Q: What does PBEsol give for tetragonal IrLaGe3 (space group No. 107)?
A: The volume is 19.6 Å³ per atom.

Task: estimate the SevenNet-0 (machine-learned potential) result for monoclinic Sn2Ni3Sb2 (space group No. 12).
Answer: volume 18.6 Å³ per atom

Q: What does PBE+D3(BJ) give for trigonal ordered In0.125Ga0.875Se0.875S0.125 (space group No. 156) (-1% [11-20] uniaxial strain)?
A: The volume is 24.7 Å³ per atom.

Task: estimate the r2SCAN result for chalcopyrite AlAgTe2 (+3% [100] uniaxial strain).
Answer: volume 30.9 Å³ per atom
Measurements on unstrained AlAgTe2 (I-42d) find a volume of 29.31 Å³/atom (diffraction).

Q: What does PBE give for cubic SnNiRhMn (space group No. 216)?
A: The volume is 14.9 Å³ per atom.

Task: estimate the CHGNet 0.3.0 (machine-learned potential) result for alabandite (MnS) (remark: not the ground state).
Answer: volume 17.1 Å³ per atom
Experimentally, it has a volume of 17.82 Å³/atom (diffraction).

Q: What does PET-OMat-S (machine-learned potential) give for trigonal ordered Ga0.75Al0.25N (space group No. 156) (-1% [0001] uniaxial strain)?
A: The volume is 11.4 Å³ per atom.

Task: estimate the PET-OMAD-S (machine-learned potential) result for K2CuLaCl6 (space group Fm-3m).
Answer: volume 27.8 Å³ per atom

Q: What does PET-OMat-S (machine-learned potential) give for monoclinic ordered PtGe0.25Si0.75 (space group No. 6) (-0.5% (010) biaxial strain)?
A: The volume is 15.6 Å³ per atom.

Q: What does PBE give for cubic GaSb?
A: The volume is 29.9 Å³ per atom.

Task: estimate the SevenNet-0 (machine-learned potential) result for NiGe (space group P213).
Answer: volume 13.0 Å³ per atom
In the lab, NiGe (Pnma) shows a volume of 13.40 Å³/atom (diffraction).

Task: estimate the PBE result for rhombohedral ordered Hf0.6Ti0.4N (space group No. 166).
Answer: volume 10.9 Å³ per atom

Q: What does PBEsol give for 6H-ZnS (space group No. 186) (+1.6% (0001) biaxial strain)?
A: The volume is 19.7 Å³ per atom.
In experiments on unstrained ZnS (8-layer polytype, P63mc), the volume is 19.71 Å³/atom (diffraction).

Task: estimate the MACE-MPA-0 (machine-learned potential) result for tetragonal Bi2O2Se (space group No. 139) (+0.8% (001) biaxial strain).
Answer: volume 19.2 Å³ per atom
As measured, unstrained Bi2O2Se (I4/mmm) has a volume of 18.49 Å³/atom (diffraction).

Task: estimate the MACE-MPA-0 (machine-learned potential) result for rhombohedral Ti2CO (space group No. 166).
Answer: volume 10.1 Å³ per atom

Q: What does PBE give for 2H-AgInO2 (space group P63/mmc) (-3% biaxial strain in the (0001) plane)?
A: The volume is 14.7 Å³ per atom.
As measured, unstrained AgInO2 (R-3m) has a volume of 14.63 Å³/atom (diffraction).

Q: What does PBE+SOC give for YLuAl2O6 (space group I-42m) (at 5 GPa)?
A: The volume is 10.0 Å³ per atom.

Q: What does PBE give for rhombohedral CoRuSi4 (space group No. 166) (at p = 16 GPa)?
A: The volume is 13.0 Å³ per atom.

Task: estimate the optB88-vdW result for hexagonal MnHfB (space group No. 189).
Answer: volume 12.3 Å³ per atom

Task: estimate the PBEsol result for monoclinic HfSnSiO6 (space group No. 3) (-1% (001) biaxial strain).
Answer: volume 19.7 Å³ per atom

Task: estimate the PBE result for Na2AgBi3S6 (space group C2/m) (-0.5% biaxial strain in the (001) plane).
Answer: volume 23.7 Å³ per atom

Task: estimate the PBE result for tetragonal AlYN2 (space group No. 141).
Answer: volume 12.1 Å³ per atom

Q: What does r2SCAN give for trigonal PdNa2C2 (space group No. 164) (at p = 5 GPa)?
A: The volume is 16.0 Å³ per atom.

Task: estimate the PET-OMat-S (machine-learned potential) result for monoclinic ordered PtNiSi0.5Ge1.5 (space group No. 6).
Answer: volume 14.9 Å³ per atom